Calculated properties

In experiments on AsNS2F6 (C2/m), a = 9.554, b = 6.597, c = 5.302 Å (single crystal, 293 K, single-crystal X-ray diffraction, on the paper's own axes). At the HSE06+D3 level, AsNS2F6 [C2/m] (remark: doubtful: two programs disagree under rev-vdW-DF2) shows a lattice constant b of 6.584 Å, a shortest distance from As to its first shell of neighbours of 1.738 Å and a longest distance from As to its first shell of neighbours of 1.745 Å.
At the rVV10 level, C14H12N2S4 [P-1] (at 4 GPa) shows a lattice constant b of 8.497 Å, a density of 1.827 g/cm³, a mean distance to the nearest neighbour of 1.203 Å, a shortest distance from C to its first shell of neighbours of 1.083 Å, a longest distance from C to its first shell of neighbours of 1.470 Å and a change in volume of -12.96 %.